{"compound": "Zr2GeSiO8", "space_group": "No. 12", "method": "HSEsol", "calculated band gap [eV]": 2.88}
{"compound": "cubic perovskite RbZnF3", "system": "+2% biaxial strain in the (110) plane", "lab value": "unstrained RbZnF3 (P63/mmc): volume = 14.50 Å³/atom (diffraction)", "method": "GGA-PBEsol", "volume [Å³ per atom]": 14.2}
{"compound": "TaMo5N6", "space_group": "P3m1", "method": "MACE-MPA-0 (machine-learned potential)", "bulk modulus [GPa]": 216}
{"compound": "Fe2Co3Ni3", "space_group": "No. 26", "method": "EAM (force field)", "remark": "without LO-TO splitting", "highest zone-center phonon frequency [cm⁻¹]": 310}
{"compound": "GeSi5C6", "space_group": "No. 8", "method": "GGA-PBEsol", "hole mass (harmonic mean over directions) [m_e]": 0.474}
{"compound": "Na3Ag2F5", "space_group": "No. 166", "method": "SevenNet-l3i5 (machine-learned potential)", "shear modulus (Hill average) [GPa]": 11.79, "Young's modulus (Hill average) [GPa]": 32.72, "elastic constant C11 [GPa]": 66.87, "elastic constant C12 [GPa]": 33.16, "elastic constant C13 [GPa]": 39.64, "elastic constant C33 [GPa]": 84.78}
{"compound": "Ti4VCN4", "space_group": "No. 160", "method": "GFN1-xTB (tight binding)", "lowest optical phonon at the zone centre (negative if imaginary) [cm⁻¹]": 101.4}
{"compound": "CuZnS2", "space_group": "P-4m2", "method": "GGA-PBE", "formation energy [eV per atom]": -0.46}